DFT results

According to HSE, MgAg2SnS4 (space group P-42m) (-2% biaxial strain in the (001) plane) has a calculated band gap of 1.69 eV.

At the DD-r2SCANH level, alpha-GeSe (space group Pnma) (-1.5% biaxial strain in the (001) plane, other dimensions held) shows a calculated band gap of 1.28 eV. When unstrained GeSe (Pnma) is measured, the band gap is 1.13 eV (single crystal, room-temperature absorption).

According to HSE12, AlIn₂ScN₄ (space group R3̄m, no. 166) has a calculated band gap of 3.30 eV.

At the r2SCAN+D3(BJ) level, HfSiSe₄ (space group I4₁/amd, no. 141) shows a calculated band gap of 1.15 eV.

At the mBEEF level, TaCoNi (space group Imma) shows a calculated band gap of 0.00 eV.

At the evGW0@r2SCAN level, SrBrI (space group P4/nmm, no. 129) shows a calculated band gap of 6.08 eV. As measured, SrBrI (Pnma) has an optical gap of 5.7 eV (78 K).

At the HISS level, Sn₃STe₅ (space group P3m1, no. 156) shows a calculated band gap of 0.00 eV.

According to HSE, cubic boron arsenide (space group F4̄3m, no. 216) (+2% [001] uniaxial strain, lateral dimensions fixed) has a calculated band gap of 1.72 eV. Experimentally, unstrained BAs (zincblende, F-43m) has a band gap of 1.82 eV.